Task: estimate the r2SCAN result for Hg4Mg3Se2Te5 (space group R3m).
Answer: density 6.045 g/cm³, mean distance to the nearest neighbour 2.738 Å, lattice constant a 4.536 Å, lattice constant c 77.30 Å and mean distance from the Mg site to its 4 nearest neighbours 2.745 Å

Task: estimate the LDA result for TeSO₆ (space group No. 148).
Answer: formation energy -0.98 eV per atom

Q: What does PBEsol give for WAl₂Cu (space group No. 123)?
A: The bulk modulus is 165 GPa.

Task: estimate the HSE06 result for NbCrC₂ (space group No. 123).
Answer: density of states within about 0.4 eV of the Fermi level 0.146 states/eV per atom, spin polarisation near the Fermi level -1.40 %, highest zone-centre vibration of the computed cell 640.1 cm⁻¹, largest spin moment on one atom 2.524 μB and energy of mixing from NbC and CrC in the Fm-3m structure -28.42 meV/atom

Task: estimate the HSE06+D3(BJ) result for La2GaSbTe6 (space group Cm) (on the lattice of La2InSbTe6) (remark: doubtful: this method may have relaxed the cell to another structure than the given one).
Answer: calculated smallest direct gap 1.065 eV

Task: estimate the GFN1-xTB (tight binding) result for Al₄P₂AsSb (space group No. 38) ((001) in-plane biaxial strain of +0.75%).
Answer: energy relative to the unstrained cell 0.661 meV/atom and mean in-plane stress, positive in tension 0.639 GPa

Task: estimate the HSE06 result for AlGe₂Sb (space group No. 122) ((001) in-plane biaxial strain of +1.6%).
Answer: lowest optical phonon at the zone centre (negative if imaginary) 69.90 cm⁻¹

Task: estimate the HSE03 result for Al₅PSb₄ (space group No. 160).
Answer: calculated smallest direct gap 0.758 eV

Q: What does r2SCAN give for CoAlGe (space group No. 129)?
A: The volume is 14.1 Å³ per atom.

Task: estimate the PET-OMat-S (machine-learned potential) result for K2NaIBr2 (space group Immm).
Answer: volume 36.7 Å³ per atom

Q: What does MACE-MPA-0 (machine-learned potential) give for Rb₄K₄SeS₃ (space group No. 6)?
A: The bulk modulus is 18 GPa.

Task: estimate the PBEsol result for CsMgZn₃Sb₃ (space group No. 25) (using the CsMgZn₃As₃ cell parameters) (remark: without LO-TO splitting).
Answer: highest zone-center phonon frequency 298 cm⁻¹

Q: What does PET-OMat-S (machine-learned potential) give for Na₃Sr₃AsSb₂ (space group No. 189) (at p = 6 GPa)?
A: The lowest optical phonon at the zone centre (negative if imaginary) is 95.81 cm⁻¹.

Q: What does PBEsol give for PbS (space group No. 11) (at p = 6 GPa) (remark: without LO-TO splitting)?
A: The highest zone-center phonon frequency is 273 cm⁻¹.
Experimentally, PbS (Fm-3m) at ambient pressure has a highest zone-centre phonon of 65 cm⁻¹ (at 300 K).

Q: What does PET-OMAD-S (machine-learned potential) give for V₃Ge (space group No. 123)?
A: The volume is 13.0 Å³ per atom.
Experimentally, V3Ge (Pm-3n) has a volume of 13.61 Å³/atom (diffraction).

Task: estimate the SOGGA result for CsSnCl2Br (space group Cm).
Answer: bulk modulus 15 GPa

Q: What does rev-vdW-DF2 give for 3R-MoS₂ (at p = 2 GPa)?
A: The lowest optical phonon at the zone centre (negative if imaginary) is 286.1 cm⁻¹.

Q: What does HLE16 give for Fr₂LuInI₆ (space group No. 225)?
A: The mean electronic relative permittivity is 3.208, the long-wavelength refractive index (mean over directions) is 1.791 and the birefringence (extraordinary less ordinary index) is 0.000.

Task: estimate the PBEsol result for B5P3AsSb (space group R3m) (remark: without LO-TO splitting).
Answer: highest zone-center phonon frequency 807 cm⁻¹

Task: estimate the HSE06 result for TaFeNi₂ (space group No. 139).
Answer: calculated band gap 0.00 eV

Task: estimate the optB86b-vdW result for Pd₅Zn (space group No. 65).
Answer: formation energy -0.23 eV per atom

Task: estimate the SCAN+rVV10 result for Ca2CdSeO6 (space group R-3).
Answer: calculated smallest direct gap 2.242 eV

Q: What does PET-OMAD-S (machine-learned potential) give for ScAlN₂ (space group No. 38)?
A: The volume is 9.9 Å³ per atom.

Task: estimate the PET-OMAD-S (machine-learned potential) result for CsAlSe₂ (space group No. 15).
Answer: shear modulus (Hill average) 8.03 GPa, Young's modulus (Hill average) 20.19 GPa, Poisson's ratio (Hill average) 0.258, longitudinal speed of sound in a polycrystal 2.488 km/s, transverse speed of sound in a polycrystal 1.421 km/s and elastic Debye temperature 146.3 K